Compound	Space group	Case	Theory	Remark	Result	experimental value
Li3TaO4 (trilithium tantalate)	I-43m	neutral oxygen vacancy (VO) (next to 5 Li and 1 Ta), supercell of 32 atoms	DD-r2SCANH	-	theoretical largest spacing between adjacent energy levels near the Fermi level 3.954 eV; theoretical energy separation between the highest filled and lowest empty states 2.963 eV	undoped Li3TaO4 (alloy, Fm-3m): band gap = 4.65 eV
AlMg2NaSe4	I-42m	-	HSE06	-	E_form -1.3 eV per atom	-
Ta2VMn2Co	Cmcm	-	rSCAN	-	density of states within about 0.4 eV of the Fermi energy 1.207 states/eV per atom	-
SnSSe	P2/m	-	PET-OMat-S+D3(BJ) (machine-learned potential)	-	average volume per atom 24 Å^3/atom	-
Zn2NiCuSi	P2/m	-	MACE-MPA-0 (machine-learned potential)	-	shear modulus (VRH average) 51.69 GPa; E_VRH 135.6 GPa; highest Γ-point phonon frequency of the simulation cell 348.8 cm^-1; ν_VRH 0.312; longitudinal wave speed cL in a polycrystal 5.296 km/s; transverse acoustic velocity vT in polycrystalline form 2.769 km/s	-
W2Nb	Cmmm	(100) surface plane, film thickness 9.6 Å	PET-OMAD-S (machine-learned potential)	-	surface energy σ 3.7 J/m^2	-
Al4GaB3P8	Cm	neutral aluminum vacancy (VAl) (site 3 of 3), relative to the pure elements, supercell of 32 atoms	PBEsol	doubtful: the cell, or its vacuum, may be too small for this result	formation energy 2.4 eV	-
Sr2CuO3	Immm	Pd substituting for Cu, 1 in 5	HSE06	doubtful: it includes the strain energy of another functional's geometry	ΔE_sub -0.6 eV	-
Nb2CN	Cmc21	(110) surface, 8.2 Å film	LDA	-	work function Φ 3.4 eV	-
AlAg2Te3	Cc	antimony incorporated on the tellurium sublattice (SbTe) (site 3 of 3), 1 in every 18 substituted	WC	doubtful: the cells may differ in a second way, such as a distortion that only some of them made, so their differences needn't come from the stated change	density of states within about 0.4 eV of the Fermi energy 0.299 states/eV per atom	-
Li8N2Te	I4_1md	phosphorus incorporated on the tellurium sublattice (PTe), 1 in every 4 substituted	PBEsol	doubtful: the moment doesn't fit the electron count, so bands are partly filled on this k-mesh	total spin moment ms of the cell 0.666 Bohr magnetons; maximum atom-resolved spin moment 0.081 Bohr magnetons	-
Sc3GeS2	-	(001)-oriented film, around 11 Å thick, {110} surface in the parent cubic setting, substitutional Y on the outermost Sc sites	HSE06	-	theoretical energy gap 0.0 eV	-
Pb3Co11Si2	P4/mmm	-	PBEsol	-	K0 176 GPa	-
Y2IrNiAl	Imm2	(100) surface, 4.1 Å film	PBEsol+DMFT	-	largest screened d-shell local moment in the paramagnetic phase 0.020 Bohr magnetons; largest unscreened (instantaneous) d-shell local moment 0.988 Bohr magnetons; quasiparticle mass enhancement 1/Z 1.024	-
Zn2AuPd5Ca8	Fmm2	-	PBEsol	-	E_form -0.6 eV per atom	-
Al3B2As5	R3m	neutral boron vacancy (VB) (site 2 of 2), relative to the pure elements, supercell of 70 atoms	r²SCAN	doubtful: the cells may differ in a second way, such as a distortion that only some of them made, so their differences needn't come from the stated change	formation energy 1.5 eV	-
CaOCl	-	isolated sheet	LDA	-	ionization potential (IP) 7.8 eV	-
In3AlGa2As3Sb3	P31m	-	HSE06	-	E_form -0.3 eV per atom	-
TcAg2I6	R-3	-	HISS	-	density of states within about 0.4 eV of the Fermi energy 0.680 states/eV per atom	-
Sc3MgN	Pm-3m	neutral magnesium vacancy (VMg), supercell of 35 atoms	r²SCAN	-	avg. 1NN radial relaxation around the defect (+ outward, − inward) 0.022 Å; maximum atomic displacement in the host lattice 0.026 Å	-
Al4GaIn2P7	Imm2	neutral aluminum-on-indium antisite (AlIn), supercell of 28 atoms	LDA	-	theoretical largest spacing between adjacent energy levels near the Fermi level 1.290 eV; theoretical energy separation between the highest filled and lowest empty states 1.290 eV	-
In4Co2Sc5	Pbam	(100) surface plane, film thickness 7.5 Å	r²SCAN	-	mean distance to the closest neighbouring atom 2.652 Å; film thickness measured between the outermost atomic centers 6.541 Å; smallest interatomic separation 2.433 Å	-
NbIr3	Pm-3m	(311) surface, 4.7 Å film	PET-MAD-S 1.6 (machine-learned potential)	-	surface energy σ 3.2 J/m^2	-
GaCu2Hf2	P4/mbm	(101) surface plane, film thickness 13.2 Å	PBEsol	-	work function Φ 3.7 eV	-